Computed values

rhombohedral PdCu₃ (R3̄m) was studied in DFT-PBEsol, where its V/N equals 12 Å³/atom. Experimentally, PdCu3 (P4/mmm) has a volume of 12.50 Å³/atom (diffraction).

Within r²SCAN+D3(BJ)-ATM, cubic calcium hexafluorotitanate (Fm3̄m) (+2% [110] uniaxial strain) is found to have a V/N of 17 Å³/atom. Experiment gives unstrained CaTiF6 (R-3m) a volume of 16.99 Å³/atom (diffraction).

hexagonal Ti₂MoC₂Si (P6̄m2) was studied in MS-B86bl, where its heat of formation equals -0.6 eV/atom.

Within PET-OMat-S (machine-learned potential), HfNbGe2 (Imm2) is found to have a heat of formation of -0.2 eV/atom.

GaSn3C3N (Pm) was studied in hybrid DFT (HSE06), where its calculated lowest direct bandgap equals 1.375 eV.

Within DFT-PBEsol, Föppl-structure lithium peroxide (strained +4.5% in shear between [0001] and [112̄0]) is found to have an E_strain of 1.901 meV per atom and a shear stress of 1.695 GPa.

Within r²SCAN-L, tetragonal Hf₂SiPTe₂ (P4̄m2) is found to have a D(E) averaged from about 0.2 eV below to about 0.2 eV above EF of 0.218 states/eV per atom.

α-TeO2 (P41212) (+1.2% uniaxial strain along [100]) was studied in DFT-PBEsol, where its wavenumber of the lowest-lying optical phonon at the Brillouin zone centre (negative if imaginary) equals 63.07 cm⁻¹, its ε∞ (isotropic average) equals 6.014 and its static refractive index n(0) averaged over directions equals 2.452. As measured, unstrained TeO2 (P41212) has a refractive index of 2.27 (at 633 nm). As measured, unstrained TeO2 (alpha, tetragonal paratellurite, P41212) has an electronic permittivity of 5.38 (single crystal, along c, 300 K, FT-IR reflectance).

rhombohedral ordered Mg₀.₅Hg₀.₂₅Zn₀.₂₅Se (R3m) was studied in hybrid DFT (HSE06), where its calculated bandgap equals 1.5 eV.

hexagonal PtNi₅ (P6̄m2) (same cell size and shape as CoNi₅) was studied in OFR2, where its net magnetic moment μ equals 0.6 μB/atom.

Within PET-OMAD-S (machine-learned potential), Zn2Ge2Bi3As (C2) (on the lattice of Zn2Sn2Bi3As) is found to have a wavenumber of the lowest-lying optical phonon at the Brillouin zone centre (negative if imaginary) of 37.81 cm⁻¹.

trigonal HfZr₂SnC₄ (P3m1) was studied in LAK (remark: doubtful: it includes the strain energy of another functional's geometry), where its heat of formation equals -0.2 eV/atom.